{"formula": "Nb2WCrN4", "sg": "Amm2", "case": "-2% biaxial strain in the (001) plane", "xc": "GGA-PBEsol", "volume [Å³/atom]": 9.6}
{"formula": "Fe4NiBi2", "sg": "I4/mcm, No. 140", "xc": "GGA-PBE", "volume [Å³/atom]": 16.9}
{"formula": "In2PN", "sg": "P3m1, No. 156", "case": "external pressure of 3 GPa", "xc": "GGA-PBEsol", "volume [Å³/atom]": 19.5}
{"formula": "SrPbZrTiO6", "sg": "P4mm, No. 99", "case": "[001] axis strained uniaxially by +1.5%", "xc": "MACE-MPA-0 (machine-learned potential)", "volume [Å³/atom]": 14.0}
{"formula": "ordered Ge0.5Sn0.5O2", "sg": "P-6m2, No. 187", "xc": "GGA-PBEsol", "volume [Å³/atom]": 24.9}
{"formula": "Ba3ZrTi2Se9", "sg": "P4mm, No. 99", "case": "-1.2% isotropic strain within the (100) plane", "xc": "GGA-PBEsol", "volume [Å³/atom]": 25.7}
{"formula": "KYS2", "sg": "R-3m, No. 166", "measured": "volume 25.54 Å³/atom (293 K, diffraction)", "xc": "PET-MAD-S 1.6 (machine-learned potential)", "volume [Å³/atom]": 25.9}
{"formula": "TiCrN2", "sg": "P4/mmm, No. 123", "xc": "GGA-PBEsol", "volume [Å³/atom]": 8.9}
{"formula": "ordered Cd0.75Zn0.25Se", "sg": "Pm, No. 6", "case": "[100] axis strained uniaxially by +0.8%", "xc": "GGA-PBEsol", "volume [Å³/atom]": 26.8}
{"formula": "AlBAs2", "sg": "P-3m1, No. 164", "xc": "PBE+D4", "volume [Å³/atom]": 17.5}
{"formula": "Si2CO6", "sg": "C2, No. 5", "xc": "GGA-PBE", "volume [Å³/atom]": 10.7}
{"formula": "Ba2CuCrF8", "sg": "Fmmm, No. 69", "case": "+1.5% isotropic strain within the (100) plane", "xc": "GGA-PBE", "volume [Å³/atom]": 17.7}